Calculated properties

crystal  space group  case  functional  remark  result  experimental value
CV2  No. 164  -1.2% uniaxial deformation along [11-20]  PET-MAD-S 1.6 (machine-learned potential)  -  cell volume per atom 10.7 Å³ per atom  unstrained CV2 (Pbcn): volume 10.99 Å³/atom (diffraction)
BGaAl3As5  No. 44  -  DFT-LDA  -  cell volume per atom 20.4 Å³ per atom  -
Hf2MoN (hafnium molybdenum nitride)  No. 71  -  PET-OMat-S (machine-learned potential)  -  shear modulus (VRH average) 44.33 GPa; Young's modulus (Voigt–Reuss–Hill average) 121.9 GPa; Hill-averaged Poisson ratio 0.375; longitudinal sound velocity v_l (polycrystalline) 4.296 km s⁻¹; v_t (polycrystal) 1.919 km s⁻¹; elastic-constant Debye temperature T_D 255.3 K  -
intermetallic Ca3ZnAg2  No. 123  -  PET-MAD-S 1.6 (machine-learned potential)  without LO-TO splitting  highest-frequency Γ mode without LO–TO splitting 180 cm-1  -
Li2MgGeTe4  I-4  -  r2SCAN meta-GGA  -  static dielectric constant ε_0 8.3  -
intermetallic CsRbSr2Bi2  No. 99  -  DFT (PBEsol)  -  harmonic mean of the directional hole effective masses 0.718 m₀; shear modulus (VRH average) 7.05 GPa; Young's modulus (Voigt–Reuss–Hill average) 18.27 GPa; second-order elastic constant C11 28.41 GPa; second-order elastic constant C12 4.17 GPa  -
B1 CsBr  -  -  DFT-LDA  -  shear modulus (VRH average) 6.48 GPa; Young's modulus (Voigt–Reuss–Hill average) 17.23 GPa; energy relative to the CsCl-type phase 34.28 meV atom⁻¹; Hill-averaged Poisson ratio 0.328; longitudinal sound velocity v_l (polycrystalline) 2.490 km s⁻¹  CsBr (CsCl structure, Pm-3m): Young's modulus 22.39 GPa (polycrystal, 298 K, Voigt-Reuss-Hill average of single-crystal constants, from single-crystal elastic constants); CsBr (CsCl type, Pm-3m): longitudinal speed of sound 2.478 km/s (single crystal, 298 K, Hill average of single-crystal constants, ultrasonic pulse); CsBr (cubic, Pm-3m): shear modulus 8.8 GPa (polycrystal, 293 K); CsBr (phase not stated): Poisson's ratio 0.256 (polycrystal, 80 K, Hill average computed from single-crystal elastic constants)
wolframite NiWO4  -  (100) in-plane biaxial strain of +3%, no out-of-plane cell relaxation  r2SCAN meta-GGA  not the ground state  calculated energy gap 1.81 eV  unstrained NiWO4 (wolframite, P2/c): band gap 2.97 eV
Li2Be2PBi  No. 99  -  DFT (PBEsol)  -  lowest optical-branch frequency at the BZ center (negative for an imaginary mode) 71.77 cm-1; directionally averaged lattice thermal conductivity κ_L at 300 K 3.630 W/(m·K); 300 K lattice thermal conductivity (LTC) transverse to the c axis 4.354 W/(m·K); mean κ_lat of the monoisotopic crystal at T = 300 K 3.635 W/(m·K)  -
intermetallic MnFeInGa  No. 47  -1% biaxial strain parallel to (010)  PBEsol+DMFT  -  largest long-lived d-shell local moment in the paramagnetic state 3.226 μB; max. d-shell μ_inst 3.445 μB  -
Ta2Nb2VN5  P-6m2  -  PET-OMat-S (machine-learned potential)  -  enthalpy of formation -1.15 eV atom⁻¹  -
InGa3NP2As  No. 25  (001) in-plane biaxial strain of +3%, no out-of-plane cell relaxation  DFT-LDA  -  strain energy per atom 21.01 meV atom⁻¹; average in-plane stress (σ_xx + σ_yy)/2 (tensile > 0) 5.511 GPa  -
KInC2O6  No. 148  -  HSE06 hybrid DFT  -  calculated E_g^dir 6.081 eV  -
intermetallic Sc6Ag4AlIn  No. 139  -  r2SCAN meta-GGA  -  electronic density of states near the Fermi level (within about 0.4 eV) 0.740 states/eV per atom  -
Li2TlAsBr6  R-3  -  DD-r²SCANH  -  calculated energy gap 4.01 eV  -
intermetallic AuZn2Ga  No. 123  -  PET-MAD-S 1.6 (machine-learned potential)  -  cell volume per atom 16.0 Å³ per atom  -
ordered In0.6Ga0.4As  No. 160  -  r2SCAN meta-GGA  -  enthalpy of formation -0.39 eV atom⁻¹  -
NiIn2  Fm-3m  +1% biaxial strain in the (001) plane  r2SCAN meta-GGA  -  electronic density of states near the Fermi level (within about 0.2 eV) 0.434 states/eV per atom; mean magnitude of the group velocity on the Fermi surface 9.960 10⁵ m/s; strain energy per atom 2.018 meV atom⁻¹; average in-plane stress (σ_xx + σ_yy)/2 (tensile > 0) 1.618 GPa  -
HfZrS2Se2  No. 8  +2% uniaxial deformation along [010]  HSE06+D3  -  length of lattice vector a 13.82 Å; lattice parameter b 3.772 Å; c-axis lattice parameter 6.374 Å; theoretical density 5.513 g cm⁻³; average nearest-neighbour interatomic distance 2.579 Å; shortest S–X distance (X in the first shell) 2.523 Å  -
Pt3IrSi2 (platinum iridium silicide)  No. 115  -  AM05  -  cell volume per atom 14.9 Å³ per atom  -
MoIr  P4/mmm  on the lattice of VIr  r2SCAN meta-GGA  without LO-TO splitting  highest-frequency Γ mode without LO–TO splitting 219 cm-1  -
Na2ZrO3 (sodium zirconium oxide)  No. 65  -  DFT (PBEsol)  -  conduction-band effective mass 0.73 m₀  -
HfNi2P2  P-3m1  -  HSE06 hybrid DFT  without LO-TO splitting  highest-frequency Γ mode without LO–TO splitting 377 cm-1  -
InGa2AlP4  Pmm2  -  SCAN  -  calculated E_g^dir 1.830 eV  -